Q: What does GGA-PBE give for ordered Ga₀.₂₅Al₀.₇₅N (P4̄3m, cubic)?
A: The a is 4.437 angstrom, the volumetric mass density is 3.929 g/cc and the mean nearest-neighbour (NN) spacing is 1.914 angstrom.

Task: estimate the GGA-PBE result for B2 TaRu (Pm3̄m, cubic).
Answer: a 3.173 angstrom, volumetric mass density 14.66 g/cc and mean nearest-neighbour (NN) spacing 2.748 angstrom
Experimentally, it has a = 3.187 Å (diffraction). Experimentally, TaRu (L1_0, P4/mmm) has a density of 14.83 g/cm³.

Q: What does GGA-PBE give for WIrO₄ (Pmmm, orthorhombic) (under uniaxial strain of +1% in the [100] direction)?
A: The a is 3.056 angstrom, the b lattice parameter is 6.662 angstrom, the c lattice constant is 6.695 angstrom, the volumetric mass density is 10.72 g/cc, the mean nearest-neighbour (NN) spacing is 1.987 angstrom and the shortest center-to-vertex distance in the W coordination polyhedron is 1.949 angstrom.

Task: estimate the PBE+D3(BJ) result for AlBN₂ (P6̄m2, hexagonal).
Answer: a 2.867 angstrom, c lattice constant 6.851 angstrom, volumetric mass density 2.241 g/cc and mean nearest-neighbour (NN) spacing 1.655 angstrom